We ran GGA-PBEsol on AuAg3In4 (No. 156) and found that its atomic volume is 20 A^3/atom.
We ran revPBE+D3(BJ) on wurtzite AlP (P63mc) and found that its atomic volume is 20 A^3/atom.
We ran vdW-DF2 on Al4PAs2Sb (No. 38) and found that its atomic volume is 26 A^3/atom.
We ran PET-MAD-S 1.6 (machine-learned potential) on Ba3Ru2S7 (No. 12) (at a pressure of 1 GPa) and found that its atomic volume is 23 A^3/atom.
When MgZn4O5 (No. 156) ((0001) biaxial strain, ε = -1%) is calculated with rigid-ion Morse (force field), the atomic volume is 12 A^3/atom.
When NbTi2TaC4 (No. 47) (at a pressure of 16 GPa) is calculated with r²SCAN, the atomic volume is 10 A^3/atom.
We ran PET-OMAD-S (machine-learned potential) on CsKAgLaCl6 (No. 216) and found that its atomic volume is 32 A^3/atom.
We ran LDA on In2Ga2Se3Te (No. 156) ((0001) biaxial strain, ε = +0.5%) and found that its atomic volume is 28 A^3/atom.
When Mg2ZnO3 (Immm) (+1.5% biaxial strain in the (001) plane) is calculated with rigid-ion Morse (force field), the atomic volume is 10 A^3/atom.
When barium monoferrite (No. 8) is calculated with PBE+U, the atomic volume is 16 A^3/atom. Experiment gives BaFe2O4 (Cmc21) a volume of 15.40 Å³/atom (diffraction).
We ran PBE+D3(BJ) on caesium arsenide (No. 225) (at a pressure of 2 GPa) and found that its atomic volume is 38 A^3/atom. In the lab, Cs3As (P63cm) at ambient pressure shows a volume of 46.77 Å³/atom (293 K, diffraction).
When Mg2SnSiO6 (No. 9) is calculated with GGA-PBEsol, the atomic volume is 12 A^3/atom.
We ran GGA-PBEsol on BeCdNI (No. 156) (at a pressure of 5 GPa) and found that its atomic volume is 19 A^3/atom.
We ran GFN1-xTB (tight binding) on Pb8S2Se3Te3 (Pmm2) (-1% uniaxial strain along [001]) and found that its atomic volume is 28 A^3/atom.
We ran r²SCAN on Sc4AlN5 (No. 139) (at a pressure of 2.5 GPa) and found that its atomic volume is 11 A^3/atom.
We ran PET-OMAD-S (machine-learned potential) on Al5InN6 (No. 157) ((0001) biaxial strain, ε = +1.5%) and found that its atomic volume is 11 A^3/atom.
We ran MACE-MPA-0 (machine-learned potential) on GdH3O3 (No. 176) and found that its atomic volume is 9 A^3/atom. As measured, it has a volume of 9.00 Å³/atom (diffraction).
When MgCd5Se6 (P3m1) is calculated with PBE+D3(BJ), the atomic volume is 28 A^3/atom.
We ran PW91 on Na2AgInP2 (No. 115) and found that its atomic volume is 22 A^3/atom.
When InB7N8 (No. 44) is calculated with PET-MAD-S 1.6+D3(BJ) (machine-learned potential), the atomic volume is 10 A^3/atom.
We ran Stillinger-Weber (force field) on Hg2SSe (Cm) and found that its atomic volume is 27 A^3/atom.
When carbon (No. 227) is calculated with Tersoff (force field), the atomic volume is 6 A^3/atom. When it is measured, the volume is 5.67 Å³/atom (293 K, diffraction).
When cubic rubidium hexabromotellurate is calculated with GGA-PBE, the atomic volume is 38 A^3/atom.
We ran GGA-PBEsol on cubic mercuric telluride (No. 216) (uniaxially strained by +2.4% along [001]) and found that its atomic volume is 35 A^3/atom. Measurements on unstrained HgTe (F-43m) find a volume of 33.50 Å³/atom (diffraction).
We ran GFN1-xTB (tight binding) on Ge7Si3 (R3m) and found that its atomic volume is 24 A^3/atom.
When WNb3 (P4/mmm) (+0.8% biaxial strain in the (100) plane) is calculated with PET-OMat-S (machine-learned potential), the atomic volume is 18 A^3/atom.
When Pb3NiNb2O9 (Cm) is calculated with PBE+U, the atomic volume is 14 A^3/atom.
When WMoS2Se2 (No. 6) is calculated with PBE+D3(BJ), the atomic volume is 19 A^3/atom.
When Mn5Si3 (No. 193) (uniaxially strained by +2% along [11-20]) is calculated with LDA, the atomic volume is 11 A^3/atom. Experimentally, unstrained Mn5Si3 (P63/mcm) has a volume of 12.44 Å³/atom (diffraction).
We ran GGA-PBE on Sr2Cu3InO7 (No. 47) and found that its atomic volume is 13 A^3/atom.
We ran r²SCAN on Ba2ZrTiO6 (No. 225) and found that its atomic volume is 14 A^3/atom.
We ran PET-OMat-S (machine-learned potential) on TiW3 (No. 12) (uniaxially strained by +1% along [010]) and found that its atomic volume is 16 A^3/atom.